Simulation summary

| formula | space group | system | method | average volume per atom [Å^3/atom] | experiment |
|---|---|---|---|---|---|
| Tl4HClBr2 | P2/m | - | PET-OMAD-S (machine-learned potential) | 29.9 | - |
| TiNbMoCo | Imm2 | - | SOGGA11 | 15.3 | - |
| α-WC | - | - | MS1 | 10.4 | volume = 10.32 Å³/atom (diffraction) |
| V3Al | Cmcm | - | HISS+SOC | 13.4 | - |
| TaCo6Ti5 | Cmmm, orthorhombic | under 5 GPa | PBEsol | 12.5 | - |
| NiPd5Si3 | I-4m2, tetragonal | - | PET-OMat-S (machine-learned potential) | 15.1 | - |
| CaSnC2O6 | R-3 | -1.5% biaxial strain in the (0001) plane | PBEsol | 13.0 | - |
| TiPt2S2Se4 | P3m1, trigonal | - | rev-vdW-DF2 | 20.4 | - |
| IrCu2Al4 | Cmmm, orthorhombic | under 3 GPa | HSE06 | 14.2 | - |
| Hf2VSe6 | C2/m, monoclinic | - | rev-vdW-DF2 | 23.9 | - |
| TaMoCr2C2 | Pm | - | LDA | 11.1 | - |
| Pb2SnSiSb4 | I-4 | at 4.5 GPa | HSE06 | 25.9 | - |